Calculated properties

We ran r²SCAN+D3(BJ) on an isolated sheet of In2Sb4Te9 (space group Cm, no. 8) (1L) and found that its calculated min. direct gap is 0.765 eV. We ran PBEsol on Y9ZnGa2 (space group Cmmm, no. 65) and found that its volume per atom is 27 Å³/atom. When La3Ni2N3SbP (space group Cmcm, no. 63) is calculated with vdW-DF2, the DOS near E_F (about ±0.4 eV) is 0.333 states/eV per atom. When HfZrTiSe6 (space group P312, no. 149) is calculated with r²SCAN+D3(BJ), the alloy formation enthalpy from the P-31m parent compounds Hf2TiSe6 and Zr2TiSe6 is 0.248 meV/atom. We ran r2SCAN on a neutral Si vacancy defect (Vac_Si) (site 7 of 8) in SnGeSi4 (space group P3m1, no. 156) (cell size N_atoms = 36) and found that its DOS near E_F (about ±0.4 eV) is 0.136 states/eV per atom. We ran r2SCAN on substitutional Al on the Zn site (Al_Zn) in Mo3Zn (space group Pm-3n, no. 223) (1 of 8 replaced) and found that its substitutional energy is -1.3 eV. When MgIrZn2 (space group I4/mmm, no. 139) is calculated with PBEsol, the DOS near E_F (about ±0.2 eV) is 0.351 states/eV per atom, the Fermi-surface average of v_F is 7.117 10⁵ m/s, the shear modulus (VRH average) is 55.35 GPa, the VRH Young's modulus is 146.4 GPa, the C11 is 167.9 GPa and the C12 is 116.7 GPa. When the (010) surface of CsRb2LaF6 (space group C2/m) (10.5 Å film) is calculated with r²SCAN+SOC, the VBM depth below vacuum is 7.3 eV. When Te substituting for Br in RbBrCl2 (space group R-3m) (1 in 12) is calculated with HSE06, the calculated occupied-unoccupied gap is 1.194 eV, the M_tot per cell is 1 μB and the largest local spin magnetic moment μ_spin is 0.588 μB. When substitutional Hg on the Au site (Hg_Au) in fluorite-type AuIn2 (1 of 8 replaced) is calculated with HSE06, the DOS near E_F (about ±0.4 eV) is 0.288 states/eV per atom. Measurements on ZrS (P4/nmm) find a volume of 19.88 Å³/atom (diffraction). When ZrS (space group I41md) is calculated with r2SCAN, the volume per atom is 18 Å³/atom. We ran r2SCAN on the anti-rutile Ti2N (101) surface (5.1 Å thick layer) and found that its workfunction is 3.0 eV. When neutral antisite Sc on the Zr sublattice (Sc_Zr) (next to 12 Zn and 4 Zr) in ScZr3Zn8 (space group P3m1, no. 156) (36-atom cell, chemical potentials of the pure elements) is calculated with r2SCAN, the defect formation energy is -0.1 eV. We ran SevenNet-l3i5 (machine-learned potential) on NiPd3Au2Zn2 (space group Fmmm, no. 69) and found that its formation enthalpy is -0.3 eV/atom. We ran PBEsol on the Sr3GeO (001) surface (space group Pnma, no. 62) (10.6 Å thick layer) and found that its mean nearest-neighbour distance is 2.616 Å, its film thickness t from the outermost nuclear positions is 9.636 Å and its shortest nearest-neighbor distance is 2.414 Å. When Zr2Ti2CrN5 (space group R3m) is calculated with SCAN+rVV10, the DOS near E_F (about ±0.4 eV) is 0.325 states/eV per atom, the spin polarisation near the Fermi level is -9.11 % and the largest local spin magnetic moment μ_spin is 2.580 μB. We ran r²SCAN+D3(BJ) on an isolated sheet of Bi2In2Sb2Te9 (space group Cm, no. 8) (2L) and found that its cleavage energy is 0.3 J/m^2. We ran r2SCAN on a neutral Sn interstitial (Sn_i) in ordered Sn0.375Ge0.5625Si0.0625 (space group Cm, no. 8) (cell size N_atoms = 32) and found that its maximum host-atom displacement Δr_max is 2.622 Å. When Sn substituting for Ti in TiAu2 (space group I4/mmm) (20% Sn) is calculated with LDA, the DOS near E_F (about ±0.4 eV) is 0.769 states/eV per atom, the M_tot per cell is 0.000 μB and the largest local spin magnetic moment μ_spin is 0.000 μB. Measurements on CaMgSi (Pnma) find a volume of 22.68 Å³/atom (100 K, diffraction). When CaMgSi (space group P4/nmm, no. 129) is calculated with HSE06, the volume per atom is 23 Å³/atom. When the (110) surface of MgHf4Zn5 (space group P4/mmm) (6.9 Å film) is calculated with PBEsol, the surface energy γ is 1.7 J/m^2. When Pb3CdSSe3 (space group Imm2, no. 44) is calculated with optB88-vdW (remark: doubtful: it includes the strain energy of another functional's geometry), the formation enthalpy is -0.6 eV/atom. When the (010) surface of CaNb2O6 (space group C2/m) (5.7 Å film) is calculated with HSE12s, the calculated bandgap is 5.2 eV. We ran HSE06 on UNi3Pt2 (space group Imm2, no. 44) (remark: doubtful: it includes the strain energy of another functional's geometry) and found that its alloy formation enthalpy from the F-43m parent compounds UPt5 and UNi5 is 5.609 meV/atom. We ran HSE06 on Pt substituting for Pd (site 6 of 7) in Pd13B2 (space group P-1) (1 in 26) and found that its substitutional energy is 0.1 eV. We ran vdW-DF-C09 on substitutional Ru (Ru_Rh) in Rh (1 of 27 replaced) and found that its DOS near E_F (about ±0.4 eV) is 1.361 states/eV per atom. When a neutral In interstitial (In_i) in InCoF6 (space group R-3, no. 148) (cell size N_atoms = 32) is calculated with LDA+U (remark: doubtful: the cells may differ in a second way, such as a distortion that only some of them made, so their differences needn't come from the stated change), the DOS near E_F (about ±0.4 eV) is 0.128 states/eV per atom. We ran BEEF-vdW on Ta8Ge5 (space group R-3m) and found that its DOS near E_F (about ±0.4 eV) is 0.597 states/eV per atom. When a neutral Ti-on-Nb antisite in TiNbMo6 (space group P4/mmm) (32-atom cell, from the pure elements) is calculated with HSE06 (remark: doubtful: it includes the strain energy of another functional's geometry), the defect formation energy is 0.1 eV. We ran PBEsol+DMFT on the (100) surface of YFe2Ge2 (space group I4/mmm) (5.9 Å film) and found that its largest paramagnetic-state d-shell local moment at long times is 1.485 μB, its largest unscreened (instantaneous) d-shell local moment is 2.125 μB and its quasiparticle mass renormalisation is 3.229. We ran r²SCAN+SOC on a neutral Ag vacancy defect (Vac_Ag) in Pd4Ag2Cu3 (space group C2/m, no. 12) (cell size N_atoms = 36) and found that its DOS near E_F (about ±0.4 eV) is 0.555 states/eV per atom. When the Co2ZnSn4 (10-11) surface (space group R-3m, no. 166) (3.6 Å thick layer) is calculated with HSE06, the workfunction is 4.3 eV.